{"formula": "tetragonal BaNa₂SiTe₄", "sg": "I4̄2m, No. 121", "xc": "r2SCAN", "calculated density [g/cm³]": 4.251, "average nearest-neighbor distance [Å]": 2.789, "unit-cell parameter a [Å]": 8.067, "unit-cell edge length c [Å]": 8.664, "mean radius of the first coordination shell around the tellurium site [Å]": 2.523}
{"formula": "Mg2Ni4AsP3", "sg": "Amm2", "xc": "LDA", "V/N [Å³ per atom]": 13.3}
{"formula": "B2 PdMn", "sg": "Pm3̄m, No. 221", "xc": "PBEsol", "remark": "not the ground state", "V/N [Å³ per atom]": 14.5, "experiment": "volume 15.63 Å³/atom (diffraction)"}
{"formula": "wurtzite GaN", "sg": "P63mc", "case": "+3% shear strain between [0001] and [1-100]", "xc": "PBEsol+D3", "strain energy per atom [meV per atom]": 2.878, "τ_shear [GPa]": 2.751}
{"formula": "triclinic BiSb₃Ge₂O₁₀", "sg": "P1, No. 1", "xc": "HSE06", "theoretical electronic band gap [eV]": 3.84}
{"formula": "tetragonal Au₂PtCa", "sg": "P4/mmm, No. 123", "xc": "rev-vdW-DF2", "E_form [eV per atom]": -0.61}
{"formula": "tetragonal Li₂K₂SSe", "sg": "P4mm, No. 99", "xc": "PET-OMAD-S (machine-learned potential)", "V/N [Å³ per atom]": 22.4}
{"formula": "Ti6SeO5", "sg": "P-62m", "case": "+1% biaxial strain in the (10-10) plane", "xc": "PBEsol", "strain energy per atom [meV per atom]": 2.825, "average in-plane normal stress (+ tensile, − compressive) [GPa]": 4.288}
{"formula": "Hf3TiRh2", "sg": "P4mm", "case": "-1.5% biaxial strain in the (001) plane", "xc": "LDA+SOC", "DOS near E_F (about ±0.2 eV) [states/eV per atom]": 0.681}
{"formula": "monoclinic Sc₄CO", "sg": "P2/m, No. 10", "xc": "optB86b-vdW", "remark": "doubtful: it includes the strain energy of another functional's geometry", "E_form [eV per atom]": -1.34}
{"formula": "tetragonal Au₂CaSi₂", "sg": "I4/mmm, No. 139", "case": "using the CaAu₂Ge₂ cell parameters", "xc": "r2SCAN", "remark": "without LO-TO splitting", "ω_max(Γ) [1/cm]": 361}
{"formula": "monoclinic La₂SbSe", "sg": "C2/m, No. 12", "xc": "mBEEF", "V/N [Å³ per atom]": 31.6}
{"formula": "tetragonal CaSr₂SbBr₃", "sg": "P4/mmm, No. 123", "xc": "PET-OMAD-S (machine-learned potential)", "bulk modulus B_0 [GPa]": 29}
{"formula": "cubic KCsBr₂", "sg": "Fm3̄m, No. 225", "xc": "HSE06", "theoretical electronic band gap [eV]": 5.16}
{"formula": "In4Bi3Sb", "sg": "P-43m", "xc": "PBEsol", "bulk modulus B_0 [GPa]": 37}
{"formula": "trigonal RhIrCaO₆", "sg": "P312, No. 149", "xc": "MS-PBEl", "V/N [Å³ per atom]": 13.2}
{"formula": "tetragonal CuSc₂Mg₂", "sg": "I4/mmm, No. 139", "case": "uniaxial strain ∥ [100]: -0.5%", "xc": "SevenNet-0 (machine-learned potential)", "remark": "without LO-TO splitting", "ω_max(Γ) [1/cm]": 210}
{"formula": "ZrPt2S5Se", "sg": "P3m1", "xc": "r²SCAN+D3(BJ)", "lowest ω_opt(Γ) (< 0 if imaginary) [1/cm]": 27.95}
{"formula": "tetragonal WK₂OCl₅", "sg": "I4mm, No. 107", "case": "using the Rb₂WOCl₅ cell parameters", "xc": "MACE-MPA-0 (machine-learned potential)", "remark": "without LO-TO splitting", "ω_max(Γ) [1/cm]": 853}
{"formula": "davemaoite (CaSiO₃)", "sg": "Pm3̄m, No. 221", "xc": "LDA", "V/N [Å³ per atom]": 8.9, "experiment": "CaSiO3 (P-1): volume 13.23 Å³/atom (diffraction)"}
{"formula": "monoclinic HfAlScMgN₄", "sg": "P2/m, No. 10", "xc": "PBEsol", "bulk modulus B_0 [GPa]": 215}
{"formula": "RhAuSn2", "sg": "P-3m1", "xc": "MACE-MPA-0 (machine-learned potential)", "remark": "without LO-TO splitting", "ω_max(Γ) [1/cm]": 175}
{"formula": "LiPd2Ni9", "sg": "P-3m1", "case": "on the lattice of LiPd2Cu9", "xc": "r2SCAN", "remark": "without LO-TO splitting", "ω_max(Γ) [1/cm]": 407}
{"formula": "L12 Pd₃Pt", "sg": "Pm3̄m, No. 221", "case": "under biaxial strain of -1% in the (001) plane", "xc": "MS-B86bl", "DOS near E_F (about ±0.2 eV) [states/eV per atom]": 1.761, "strain energy per atom [meV per atom]": 1.600, "average in-plane normal stress (+ tensile, − compressive) [GPa]": -2.025}
{"formula": "1T-PdSe₂", "xc": "PET-OMat-S (machine-learned potential)", "remark": "without LO-TO splitting", "ω_max(Γ) [1/cm]": 223, "experiment": "PdSe2 (orthorhombic puckered pentagonal layered, Pbca): highest zone-centre phonon 271.5 cm⁻¹ (300 K, Raman)"}
{"formula": "VCo3Al2", "sg": "P4/mmm", "xc": "HSE06", "V/N [Å³ per atom]": 11.9}
{"formula": "hexagonal V₄SiC₂S", "sg": "P6̄m2, No. 187", "xc": "PBEsol", "single-crystal elastic constant C33 [GPa]": 330.3, "single-crystal elastic constant C44 [GPa]": 182.8, "polycrystalline Poisson's ratio ν (Hill average)": 0.254, "polycrystalline longitudinal sound velocity [km/s]": 8.462, "transverse elastic wave velocity in the polycrystal [km/s]": 4.856, "Debye characteristic temperature from elastic data [K]": 722.9}
{"formula": "Sr4Sb2O", "sg": "I4mm", "case": "+2.4% biaxial strain in the (001) plane", "xc": "TM", "V/N [Å³ per atom]": 31.3}
{"formula": "tetragonal AlIn₂Zr", "sg": "I4̄m2, No. 119", "xc": "LDA (VWN)", "DOS near E_F (about ±0.2 eV) [states/eV per atom]": 0.368, "⟨v_F⟩ [10⁵ m/s]": 6.001}
{"formula": "tetragonal CdMgSi₂Sb₄", "sg": "I4̄, No. 82", "xc": "PET-OMat-S (machine-learned potential)", "single-crystal elastic constant C44 [GPa]": 26.61, "highest Γ-point phonon frequency of the simulation cell [1/cm]": 321.8, "polycrystalline Poisson's ratio ν (Hill average)": 0.308, "polycrystalline longitudinal sound velocity [km/s]": 3.841, "transverse elastic wave velocity in the polycrystal [km/s]": 2.022, "Debye characteristic temperature from elastic data [K]": 214.0}
{"formula": "In4PAs2Sb", "sg": "I-4", "xc": "HSE06", "theoretical direct gap E_g,dir [eV]": 0.451}
{"formula": "vacancy-ordered double perovskite PbCs₂Cl₆", "xc": "HSE06", "theoretical electronic band gap [eV]": 2.85}